DFT results

compound; symmetry; case; functional; remark; average volume per atom [Å³ per atom]; experiment
C6H10Cl4N4Pt; P-1; at 2 gigapascals; HSE06+D3; -; 11.4; C6H10Cl4N4Pt (P-1) at ambient pressure: volume 12.77 Å³/atom (293 K, diffraction)
Al5Bi2GaPSb3; Cm; -; PBEsol; -; 28.4; -
NbCoSi; F-43m; -; r2SCAN; -; 14.6; -
HKP; P1; ε_[100] = +1.5%, uniaxial; PET-OMat-S (machine-learned potential); -; 26.5; -
B4CCl6O; R3m; at 0.5 gigapascals; HSE06+D3; -; 21.5; B4CCl6O (R3m) at ambient pressure: volume 22.69 Å³/atom (292 K, diffraction)
Ge2NbSi4W2; Fmm2; ε_[010] = -1.5%, uniaxial; PET-OMat-S (machine-learned potential); -; 14.5; -
Au2CuSn; Fm-3m; at 4 gigapascals; r2SCAN; -; 17.1; -
Mg6O8Ti; Fm-3m; ε_[001] = -1%, uniaxial; PBEsol; -; 10.0; -
Bi4Ti3O12; I4/mmm; at 5 GPa; r2SCAN; -; 12.2; Bi4Ti3O12 (Fmmm) at ambient pressure: volume 12.97 Å³/atom (diffraction)
CaSn3; Pm-3m; -; MACE-MPA-0 (machine-learned potential); -; 27.2; volume 26.49 Å³/atom (diffraction)
CsScSe2; R-3m; -; HSE06; -; 29.2; -
B3Ga2N5; Cm; biaxially strained by -0.75% in the (010) plane; r2SCAN; -; 7.8; -
Fe3InSn2; P6/mmm; at 8 GPa; MACE-MPA-0 (machine-learned potential); -; 16.9; -
Ge4P4Ru; P1; ε_[100] = -1.5%, uniaxial; MACE-MPA-0+D3(BJ) (machine-learned potential); -; 17.9; -
B4C4La; P-6m2; biaxially strained by +1.2% in the (0001) plane; LDA; -; 12.8; -
Ga3In3P2Sb4; Cm; biaxially strained by +1.5% in the (001) plane; PET-OMat-S (machine-learned potential); -; 30.4; -
AlS; P-3m1; -; r2SCAN+D3(BJ); -; 21.8; -
Co5Si3U; P4/mmm; biaxially strained by +2.25% in the (001) plane; MACE-MPA-0 (machine-learned potential); -; 13.0; -
Mg2La3YO8; Amm2; -; r2SCAN; -; 13.1; -
BeCdHgSe3; P3m1; biaxially strained by +1% in the (0001) plane; PET-OMat-S (machine-learned potential); -; 26.1; -
AlNi7; P2/m; -; r2SCAN; -; 10.8; -
Ba2CoCuN; P4/mmm; -; MS0; -; 22.8; -
Ru3Si2Zn; P4/mmm; at 3 gigapascals; PET-OMat-S (machine-learned potential); -; 12.9; -
AgMnPO5; P-1; -; r2SCAN; -; 10.9; -
GaPbV4; P4/mmm; -; PET-MAD-S 1.6 (machine-learned potential); -; 15.2; -
AlAu6La2; P-3m1; -; r2SCAN; -; 21.7; -
BiMgSc; P4/nmm; -; PBEsol; -; 24.9; -
As2Ga5N2P; R3m; -; PBEsol; -; 17.4; -
Gd2O7Si2; C2/m; -; PBEsol; -; 13.3; Gd2O7Si2 (P-1): volume 12.29 Å³/atom (diffraction)
CaTi2O4-type Fe3O4; -; at 10 gigapascals; r2SCAN; not the ground state; 9.4; Fe3O4 (Fd-3m) at ambient pressure: volume 10.56 Å³/atom (diffraction)
CoCu2GaSc4; R-3m; -; PET-OMat-S (machine-learned potential); -; 17.1; -
Cs2S2Se; Cmc21; -; SevenNet-0 (machine-learned potential); -; 38.0; -